First-principles data

Compound, Space group, Case, experiment, Theory, Remark, Result
delta′-Ti2N, I41/amd, -, volume = 12.58 Å³/atom (diffraction), DFT (LDA), -, cell volume per atom 12.1 Å3/atom
rhombohedral Fe₃Ni₂, "R-3m, no. 166", "(0001) face, film thickness 12.3 Å", -, DFT-PBEsol, -, electronic density of states near the Fermi level (within about 0.2 eV) 1.357 states/eV per atom; spin polarization around the Fermi energy -76.31 %; maximum site-projected spin moment 3.033 μ_B
monoclinic BiSb₃Se₂Te₄, "Cm, no. 8", "(010) face, film thickness 6.3 Å", -, DFT (LDA), doubtful: it includes the strain energy of another functional's geometry, specific surface energy 0.42 J m⁻²
ordered Hg₀.₅Cd₀.₅Se, -, "(11-20) film, approximately 9 Å thick, with Te on the outermost Se sites", -, HSE03, -, calculated direct band gap 1.719 eV
Mg4S3Te, Pm, "Bi substituting for Te (site 2 of 2), 1 in 4", -, DFT-r2SCAN, -, a 9.822 Å; lattice constant b 4.076 Å; unit cell dimension c 10.06 Å; mean dopant–neighbour distance over the 4 closest atoms 2.839 Å; ΔV_atom/V_atom 0.263 %
α-vanadium pentoxide, -, "sheet, number of layers: 2", -, LDA+U, -, IP 9.04 eV
Ti3Sn, Cmcm, "(001) surface, 9.5 Å film", -, DFT-PBE, -, mean nearest-neighbour distance 2.792 Å; vertical distance between the film's topmost and bottommost nuclei 7.701 Å; shortest interatomic contact 2.758 Å
monoclinic SnPtS₂Se₂, "Pm, no. 6", "sheet, number of layers: 3", -, DFT-HSE06, doubtful, IP 6.58 eV
rhombohedral MoW₂N₃, "R32, no. 155", "tantalum-on-tungsten substitution, doped with 12.5% tantalum", -, DFT-r2SCAN, -, a 4.966 Å; unit cell dimension c 8.598 Å; mean dopant–neighbour distance over the 6 closest atoms 2.183 Å; ΔV_atom/V_atom 0.521 %
ScHfCu2, P4/mmm, "(110) surface, 9.0 Å film", -, DFT-PBEsol, -, electronic density of states near the Fermi level (within about 0.2 eV) 1.090 states/eV per atom
hexagonal ordered AlSe₀.₅S₀.₅, "P6₃mc, no. 186", -, -, PBE+D3(BJ), -, a 3.636 Å; unit cell dimension c 16.02 Å; calculated density 2.987 g/cm3; mean nearest-neighbour distance 2.382 Å; average interlayer distance d 8.011 Å
trigonal Nb₃VC₂N₂, "P3m1, no. 156", -, -, DFT-PBEsol, -, electronic density of states near the Fermi level (within about 0.4 eV) 0.544 states/eV per atom
Ta2CS, R-3m, "(11-20) surface, 11.3 Å film", -, DFT-PBE, -, work function φ 4.04 eV
orthorhombic ordered SnS₀.₅Se₀.₅, "Pmn2₁, no. 31", -, -, PET-MAD-S 1.6 (machine-learned potential), -, formation enthalpy -0.48 eV per atom
In3AlN4, P3m1, "(11-20) surface, 5.1 Å film", -, DFT-PBE, -, calculated E_gap 0.49 eV
tetragonal ThCoSi₃, "I4mm, no. 107", "(100) face, film thickness 10.3 Å", -, DFT-r2SCAN, -, specific surface energy 1.40 J m⁻²